First-principles data

Hg3Zn3Se4Te2 (P3m1) by r2SCAN → formation energy from the elements -0.44 eV per atom
Rh2CuNiAl2 (Cmmm) by PBEsol → average DOS within approximately ±0.4 eV of the Fermi level 0.575 states/eV per atom, energy difference ΔE with respect to the Fmm2 ordered configuration -8.772 meV per atom
tetragonal Re₃Pt₁₂Cu (P4/mmm), +3% shear strain between [001] and [100] by HSE06 → calculated band gap 0.00 eV
orthorhombic AlTa₃ (Immm) by MS1 → average DOS within approximately ±0.2 eV of the Fermi level 0.863 states/eV per atom, average electron speed at the Fermi level 3.485 10⁵ m/s
orthorhombic Cd₂LaPt (Cmcm) by PBEsol (remark: without LO-TO splitting) → highest-frequency Γ mode without LO–TO splitting 146 1/cm
monoclinic SeO₂ (C2/c) by RPA@r2SCAN → formation energy from the elements -0.66 eV per atom [measured: SeO2 (P42/mbc): formation enthalpy -230 kJ/mol, or -0.795 eV/atom (298 K)]
monoclinic Mo₃Si₅Ge (C2) by PET-MAD-S 1.6 (machine-learned potential) → modulus of rigidity (Hill average) 139.1 GPa, aggregate Young's modulus Y (VRH) 331.1 GPa, ν_H 0.190, polycrystalline longitudinal sound velocity 7.301 km s⁻¹, polycrystalline shear wave velocity 4.516 km s⁻¹, Debye temperature (elastic) 622.0 K
orthorhombic TiPt₃Al₅ (Imm2), +1% uniaxial strain along [100] by LAK → average DOS within approximately ±0.2 eV of the Fermi level 0.530 states/eV per atom
CaO2 (I4/mmm), at 4 GPa by HSE06 → calculated E_g^dir 4.921 eV
RuAl2 (I4/mmm), +1.5% biaxial strain in the (100) plane by SG4 → volume per atom 13.9 Å³/atom
FeCu2Ga (P4/mmm) by PBEsol → min. optical phonon freq. at Γ (imag. as negative) 160.8 1/cm
monoclinic Co₄NiPt₄Cu (Cm), at 6 GPa by MVS → average DOS within approximately ±0.2 eV of the Fermi level 0.823 states/eV per atom, spin polarization ratio near the Fermi energy -66.83 %, largest atomic spin magnetic moment 2.086 μB
tetragonal Ba₂InO₃F (P4/nmm) by r2SCAN → formation energy from the elements -2.85 eV per atom
orthorhombic Sn₄SSe₃ (Cmmm) by SOGGA → formation energy from the elements -0.45 eV per atom
orthorhombic CaHfN₂ (Imma), P-1 order by r2SCAN → volume per atom 12.8 Å³/atom
rhombohedral KLa₂NbO₆ (R3) by HSE06 → absorption edge at α = 10 μm⁻¹ 5.556 eV, reflectance (589 nm) 11.05 %, n at 589 nm 1.996, optical extinction coefficient at a wavelength of 589 nm 0.000, n at 193 nm 2.654, optical extinction coefficient at a wavelength of 193 nm 0.958
orthorhombic SnSe (Pnma), +1.2% shear strain between [100] and [010] by rev-vdW-DF2 → directional harmonic mean hole mass ⟨1/m_h*⟩⁻¹ 0.265 m0, median optical transition energy 2.417 eV, strain energy 0.136 meV per atom, shear stress τ 0.135 GPa [measured: unstrained SnSe (Pnma): hole mass 0.35 m_e (photoemission)]
hexagonal LaAuGe (P6₃/mmc) by TM → average DOS within approximately ±0.2 eV of the Fermi level 0.564 states/eV per atom
monoclinic WO₃ (P2₁/c), +4.5% shear strain between [010] and [001] by r2SCAN → electron band mass 0.52 m0 [measured: unstrained WO3 (P21/c): electron mass 0.9 m_e (298 K, approximate value)]
UPd5Al2 (I4/mmm) by HSE06 → average DOS within approximately ±0.2 eV of the Fermi level 0.206 states/eV per atom, spin polarization ratio near the Fermi energy 0.22 %, largest atomic spin magnetic moment 1.921 μB
tetragonal Ta₂Ni₂AlIn (P4̄m2) by HISS → calculated band gap 0.34 eV
C6H6N2OTe2 (P21) by r2SCAN+D3(BJ) → density 3.054 g/cc, mean NN distance 1.302 Å, cell length a 9.631 Å, lattice constant b 4.536 Å, lattice parameter c 9.895 Å, interaxial angle β in the conventional cell 108.4 °
Pb4CdSe2Te3 (R3m) by MACE-MPA-0 (machine-learned potential) → bulk modulus B_0 41 GPa
Rb2SnSb2 (Ibam) by r2SCAN → bulk modulus B_0 15 GPa